Computed values

Within PET-OMAD-S (machine-learned potential), TiWGe [P6̄2m, #189] is found to have a volume of 15.4 A^3/atom.
V₄C₂PS [P6̄m2, #187] was studied in SOGGA11, where its volume equals 11.6 A^3/atom.
RbNaTeCl₆ [P312, #149] was studied in r2SCAN, where its volume equals 33.5 A^3/atom.
Within SevenNet-l3i5+D3(BJ) (machine-learned potential), InGaAl₄P₆ [P3m1, #156] ((0001) plane strained biaxially by -3%) is found to have a volume of 20.0 A^3/atom.
Within r2SCAN, Y₆MoO₁₂ [R3̄, #148] (+1.5% [112̄0] uniaxial strain) is found to have a volume of 13.5 A^3/atom.
CaTlSbBr₂Cl₄ [C2, #5] was studied in PBEsol, where its volume equals 33.0 A^3/atom.
NaGeCl₃ [R3c, #161] was studied in PBEsol, where its volume equals 27.2 A^3/atom.
In₅GaP₄Sb₂ [C222, #21] (+1% [010] uniaxial strain) was studied in SG4, where its volume equals 27.1 A^3/atom.
NaAgMgSiTe₄ [I4̄, #82] was studied in HSE06, where its volume equals 33.0 A^3/atom.
Within PBEsol, RbScTe₂ [P6₃/mmc, #194] is found to have a volume of 32.8 A^3/atom.
Within GFN1-xTB (tight binding), Ga₃AlBAs₅ [R3m, #160] is found to have a volume of 21.3 A^3/atom.
CuAl₂ [P2₁/m, #11] was studied in PBEsol, where its volume equals 14.2 A^3/atom. Experiment gives CuAl2 (I4/mcm) a volume of 14.96 Å³/atom (diffraction).
Ga5P2As2Sb [R3m] was studied in HISS, where its volume equals 22.5 A^3/atom.
La₂Au₄Zn₂GaSn [C222, #21] was studied in mBEEF, where its volume equals 21.4 A^3/atom.
Within PBEsol, Ti₂W₃ [R3̄m, #166] is found to have a volume of 15.6 A^3/atom.
Mg₂LaAs₂ [P3̄m1, #164] was studied in r2SCAN, where its volume equals 24.1 A^3/atom.
Within HSE06, Ge3Si2C [P3m1] (-0.5% biaxial strain in the (10-10) plane) is found to have a volume of 18.0 A^3/atom.
Within HSE06, AgGaSTe [Cc, #9] is found to have a volume of 26.0 A^3/atom.
ZrNi4Ag [F-43m] (+2.4% biaxial strain in the (001) plane) was studied in LDA, where its volume equals 12.7 A^3/atom.
Within BEEF-vdW, TaNb₂Ti₂N₅ [P3m1, #156] is found to have a volume of 10.6 A^3/atom.
Within MACE-MPA-0 (machine-learned potential), SrCaLa₂Pt [P4/mmm, #123] is found to have a volume of 39.3 A^3/atom.
Within r2SCAN+D3(BJ), Se [P3₁21, #152] is found to have a volume of 27.0 A^3/atom. In the lab, Se (P3121) shows a volume of 27.26 Å³/atom (diffraction).
Within AM05, MgYZr₂C [P4/mmm, #123] is found to have a volume of 20.4 A^3/atom.
CaZn2La [Fm-3m] was studied in PET-OMAD-S (machine-learned potential), where its volume equals 24.3 A^3/atom.